DFT results

With r2SCAN, we obtain for MnNiAs [Pnma] a largest local moment of 3.92 μB, a spontaneous magnetization of 1.12 T, a magnitude of the spin polarisation of the Fermi-level density of states of 78 % and an energy by which FM order is favored over the best competing order of 18 meV per magnetic atom.

With r2SCAN+rVV10, we obtain for GaTiSbO6 [P2_1/c] a formation energy of -2.38 eV atom⁻¹.

With r2SCAN, we obtain for the (13-1) facet of RbK5Si6B18 [Cm] (remark: may be polar) a surface energy per unit area of 1.43 J m⁻².

Calculations on MnRh3Sb4 [Pm] with r2SCAN+rVV10 yield a ρ of 8.88 g/cm³, a ΔE vs. competing phases of 125 meV/atom, a cohesive energy of 4.40 eV atom⁻¹ and a total density of states (TDOS) at E_F of 0.42 per eV per atom.

Calculations on WS2 (tungsten disulfide) [P-6m2] with r2SCAN+rVV10 (remark: the crystal is unstable) yield an energy released on O2 uptake of 4.44 eV per molecule.

Calculations on Al2GeS [I-42d] with AFQMC on cohesion (against r2SCAN) yield a cohesive energy correction ΔE_coh from AFQMC of 0.07 eV atom⁻¹.

Calculations on Fe5Co4Ge [R-3m] with r2SCAN yield a net magnetization of 2.00 μ_B/atom.

Calculations on Tc4Os3Al [Pmma] with r2SCAN yield a V/N of 14.1 Å³ per atom.

Calculations on the (100) facet of MoAl12 [Im-3] with r2SCAN yield a workfunction of 4.11 eV.

With r2SCAN, we obtain for Ti9N [Cmmm] a formation energy of -0.42 eV atom⁻¹.

Calculations on Ba2PdTeO6 [I4/m] with HSE06 yield a theoretical smallest valence-to-conduction band separation at the same k-point of 2.51 eV.

Calculations on Cu5Si3 [P21/m] with PET-MAD, harmonic, on a structure that the potential relaxed and DFT didn't yield a wavenumber of the lowest-lying q = 0 optical phonon computed with an ML potential (negative for an unstable mode) of 21 1/cm, a MLIP highest zone-center phonon frequency without the non-analytical correction of 477 1/cm, a lowest phonon frequency at cell-doubling wavevectors from a machine-learning potential (negative if imaginary) of 8 1/cm, a MLIP minimum phonon frequency ω_min (negative if imaginary, otherwise 0) of 0 1/cm, a phonon ω_max (MLIP) of 477 1/cm and a MLIP-predicted mean phonon wavenumber of 211 1/cm.

Calculations on Ag2AlSn3Ge3 [Imma] with r2SCAN yield a ρ of 6.00 g/cm³, a ΔE vs. competing phases of 241 meV/atom, a cohesive energy of 3.19 eV atom⁻¹ and a total density of states (TDOS) at E_F of 0.29 per eV per atom.

Calculations on NaMnVO4 [Pnma] with r2SCAN+U+rVV10 yield a net magnetization of 0.00 μ_B/atom.

Calculations on HfMnSi [Pnma] with r2SCAN yield a ρ of 9.26 g/cm³, a ΔE vs. competing phases of -89 meV/atom, a cohesive energy of 5.48 eV atom⁻¹ and a total density of states (TDOS) at E_F of 0.24 per eV per atom.

Calculations on NaAl(CO3)2 [R-3] with r2SCAN yield a ΔE vs. competing phases of -76 meV/atom.

With r2SCAN+U, we obtain for Cu2OsTaO6 [R-3] a net magnetization of 0.00 μ_B/atom.

Calculations on Zn2GaSbN4 [I-4] with r2SCAN yield a formation energy of -0.16 eV atom⁻¹.

Calculations on CoSnO4 [Cmcm] with r2SCAN+U+rVV10 yield a theoretical band gap E_g of 1.52 eV.

Calculations on MgVCrCuZnSn [C2/m] with r2SCAN yield a formation energy of -0.09 eV atom⁻¹.

With r2SCAN, we obtain for ErFe4P2 [P4_2/mnm] (remark: 4f moments left out) a net magnetization of 1.47 μ_B/atom.

Calculations on CoAlS3 [Pnma] with r2SCAN yield a formation energy of -0.82 eV atom⁻¹.

With r2SCAN, we obtain for ScV6O8 [I-42m] (element: Li) an average binding energy E_b of Li inserted into the lattice voids of 1.95 eV, an average Li intercalation voltage of 1.95 V, a volumetric strain ΔV/V_0 due to filling with Li of 1.7 %, a ΔE vs. competing phases (Li-filled host) of 50 meV/atom and a largest strain induced by full lithium uptake of 0.80 %.

Calculations on La2BiS5 [Pbam] with r2SCAN+rVV10 yield a ΔE vs. competing phases of 51 meV/atom and a total density of states (TDOS) at E_F of 0.41 per eV per atom.

Calculations on CuAl2O4 (copper aluminate) [P4_2/mcm] with r2SCAN+U yield a V/N of 11.7 Å³ per atom. Measurements on CuAl2O4 (Fd-3m) find a volume of 9.33 Å³/atom (diffraction).

Calculations on the (011) facet of RbFeO2 (rubidium ferrite) [Pna2_1] with r2SCAN+U (remark: may be polar) yield a surface energy per unit area of 0.90 J m⁻².

Calculations on Ti2RuO5 [Pmn2_1] with r2SCAN+U yield a V/N of 10.7 Å³ per atom.

With r2SCAN+rVV10, we obtain for Ca2SnS4 [P21/m] (no spin) a theoretical smallest valence-to-conduction band separation at the same k-point of 0.30 eV.

Calculations on Cs3NiO2 [P4_2/mnm] with r2SCAN yield a theoretical band gap E_g of 0.59 eV.

Calculations on Ca13Zr6O18 [R-3] with r2SCAN yield a formation energy of -2.97 eV atom⁻¹.

Calculations on V8WGe [C2/m] with r2SCAN yield a ρ of 8.10 g/cm³, a cohesive energy of 5.05 eV atom⁻¹ and a total density of states (TDOS) at E_F of 1.02 per eV per atom.

With r2SCAN, we obtain for LaNi [Cmcm] a V/N of 22.5 Å³ per atom.